First-principles data

As measured, AgCd2GaS4 (Pmn21) has a = 8.139, b = 6.939, c = 6.601 Å (on the paper's own axes). At the r2SCAN0 level, wurtz-stannite AgCd2GaS4 shows a lattice constant a of 8.182 Å, a b-axis length of 6.905 Å and a c-axis lattice parameter of 6.611 Å.
In experiments on RbF (Fm-3m), the shear modulus is 12.7 GPa, the Young's modulus is 33.35 GPa (NaCl structure, polycrystal, 298 K, Voigt-Reuss-Hill average of single-crystal constants, from single-crystal elastic constants), the Poisson's ratio is 0.299 (rock salt, 295 K, Hill average of single-crystal constants, ultrasonic pulse), the C11 is 55.2 GPa (NaCl type, single crystal, 298 K) and the C12 is 13.95 GPa (NaCl structure, single crystal, 298 K, adiabatic, ultrasonic). At the LDA level, rock salt rubidium fluoride (Fm-3m) shows a modulus of elasticity in shear (isotropic) of 16.6 GPa, an effective isotropic Young modulus Y of 43.5 GPa, an aggregate Poisson's ratio of 0.311, a C11 of 82.7 GPa, a C12 of 16.2 GPa and a C13 of 16.2 GPa.